Computed values

compound  space group  system  measured  method  remark  V/N [Å³/atom]
orthorhombic Ca$_2$AlNS$_2$  Cmc2$_1$  -  -  PBEsol  -  21
Sr4CuAuBi2  P4/mmm  -  -  MACE-MPA-0 (machine-learned potential)  -  32
cubic Ba$_2$BiTaO$_6$  -  under 2.5 GPa pressure  -  PBEsol  -  15
tetragonal BaCaCuZn4Ge3  P-4m2  (001) plane strained biaxially by -1.5%  -  HSE06  -  20
Li4Sr4Bi3Sb  I4mm  -  -  r2SCAN  -  29
Nb3Al2  P4/mbm  at 10 GPa  -  PBEsol  -  16
B19 TiAu  Pmma  +0.75% [010] uniaxial strain  unstrained TiAu (Pm-3m): volume = 17.23 Å³/atom (diffraction)  PET-OMat-S (machine-learned potential)  -  17
Cr5Fe  Cmmm  -  -  PBEsol  doubtful: two programs disagree under PBEsol  11
Ge7Si  P-43m  -  -  r2SCAN  -  22
TaCo2  Fd-3m  -3% uniaxial strain along [111]  unstrained TaCo2 (Fd-3m): volume = 12.59 Å³/atom (diffraction)  PBEsol  -  12
tetragonal magnesium lithium lead sulfide (MgLi$_2$PbS$_4$)  I-42m  -  -  PBEsol+D3(BJ)  -  22
rhombohedral iron nitride (Fe$_3$N$_2$)  R-3c  -  -  SevenNet-0 (machine-learned potential)  -  9
MgSnCl6  R-3  -  -  SevenNet-0 (machine-learned potential)  -  25
trigonal hafnium titanium telluride (HfTi$_2$Te$_6$)  P-31c  -  -  rev-vdW-DF2  -  28
rhombohedral francium chromium selenide (FrCrSe$_2$)  R-3m  -  -  r2SCAN  -  27
hexagonal Y-Pd-In compound Y$_3$PdIn$_5$  P-62m  +1.5% [1-100] uniaxial strain  -  r2SCAN+SOC  -  24
tetragonal Hf-V-Fe compound Hf$_3$VFe$_4$  P4/mmm  -  -  r2SCAN  doubtful  15
tetragonal Ca-Cu-Ga-Al compound Ca$_2$CuGa$_3$Al$_4$  P-4m2  -  -  HSE06  -  20
monoclinic BiBr$_2$I  C2/m  -  -  MACE-MPA-0+D3(BJ) (machine-learned potential)  -  39
tetragonal scandium bismuth sulfide (Sc$_4$BiS$_3$)  I4/mmm  -2% [110] uniaxial strain  -  PBEsol  -  19
tetragonal hafnium zirconium oxide (Hf$_3$ZrO$_8$)  I-42m  -  -  PBEsol  -  11
tetragonal barium copper tin germanide (BaCu$_2$SnGe)  I4mm  +1.2% equibiaxial strain in (001)  -  PBEsol  -  21
K2TlNbO4  I-42m  -  -  MS-PBEl  -  21
cubic W-Ru-Co compound WRuCo$_4$  F-43m  -  -  PBEsol  -  11